When Tl4HfS4 (#2) is calculated with r2SCAN+rVV10, the bulk modulus is 28 GPa. We ran r2SCAN on Ti2TaO2N (#38) and found that its bulk modulus is 250 GPa. We ran r2SCAN+rVV10 on BaLaYSnOS (#129) and found that its bulk modulus is 65 GPa. We ran r2SCAN+rVV10 on CaB6 (#221) and found that its bulk modulus is 157 GPa. As measured, CaB6 (Pm-3m) has a bulk modulus of 170 GPa (powder, synchrotron XRD in a diamond anvil cell at room temperature). We ran r2SCAN on KHf3TiN5 (#160) and found that its bulk modulus is 179 GPa. When Pt3In (#139) (no spin) is calculated with r2SCAN, the bulk modulus is 212 GPa. When Al4Ge3O12 (P2/m) is calculated with r2SCAN, the bulk modulus is 207 GPa. When Ga4As2O9 (Pmna) is calculated with r2SCAN, the bulk modulus is 125 GPa. When Ca4CdO5 (I4/mmm) is calculated with r2SCAN, the bulk modulus is 122 GPa. We ran r2SCAN on TaSbO4F2 (#5) and found that its bulk modulus is 49 GPa. We ran r2SCAN on MnFe5Si4 (#12) and found that its bulk modulus is 250 GPa. We ran r2SCAN+rVV10 on KLaCu2Sb2S6 (Pmn21) and found that its bulk modulus is 37 GPa.